DFT results

CsCoO2 in Fd-3m was studied in LDA, where its magnetic moment equals 0.42 Bohr magnetons per atom. Within HSEsol, monoclinic MgCrF₅ in No. 15 (on the lattice of MnCrF5) is found to have a magnetic moment of 0.43 Bohr magnetons per atom. orthorhombic NiIn₂O₄ in No. 74 was studied in r2SCAN, where its magnetic moment equals 0.29 Bohr magnetons per atom. Within WC, tetragonal Fe₂ZnSi in No. 123 is found to have a magnetic moment of 0.34 Bohr magnetons per atom. Fe5Zn in Cmmm was studied in BEEF-vdW, where its magnetic moment equals 1.91 Bohr magnetons per atom. Within vdW-DF2, WCo3 in P4/mmm is found to have a magnetic moment of 0.88 Bohr magnetons per atom. Within LDA, P3-type NaVS₂ (remark: not the ground state) is found to have a magnetic moment of 0.50 Bohr magnetons per atom. Within r2SCAN, tetragonal RhNi₃Cu₄ in No. 139 (at 10 GPa) is found to have a magnetic moment of 0.25 Bohr magnetons per atom. Within PBEsol, hexagonal Ni₅Cu in No. 187 (+0.75% biaxial strain in the (0001) plane) is found to have a magnetic moment of 0.47 Bohr magnetons per atom. Within HISS, MnCo2B4 in Immm is found to have a magnetic moment of 0.61 Bohr magnetons per atom. rhombohedral CrSiTe₃ in No. 148 was studied in PBE0, where its magnetic moment equals 0.60 Bohr magnetons per atom. When CrSiTe3 (R-3) is measured, the saturation moment per atom is 0.56 μB (single crystal, 2 K, vibrating sample magnetometry). Within PBEsol, tetragonal Np₂Te₅ in No. 137 (+0.5% uniaxial strain along [110]) (remark: doubtful: the k-mesh, or the interpolation on it, may be too coarse) is found to have a magnetic moment of 0.92 Bohr magnetons per atom. monoclinic C₄H₈CuN₂O₄ in No. 14 was studied in rVV10, where its magnetic moment equals 0.05 Bohr magnetons per atom. Within PBEsol+SOC, trigonal U₄ReOsAl₆ in No. 164 (+4.5% uniaxial strain along [0001], other dimensions held) is found to have a magnetic moment of 0.59 Bohr magnetons per atom. tetragonal FeNi₂Ga in No. 123 (at 2.5 GPa) was studied in HSEsol, where its magnetic moment equals 0.99 Bohr magnetons per atom. Experimentally, FeNi2Ga (orthorhombic martensite) at ambient pressure has a saturation moment per atom of 0.792 μB (5 K). Within HSE06, XA-type Fe₂CoSi (+2% biaxial strain in the (001) plane) (remark: doubtful: the run may have ended in a false, metastable or unconverged electronic or spin state) is found to have a magnetic moment of 1.59 Bohr magnetons per atom. In the lab, unstrained Fe2CoSi (inverse Heusler Xa (Hg2CuTi type), F-43m) shows a saturation moment per atom of 1.248 μB.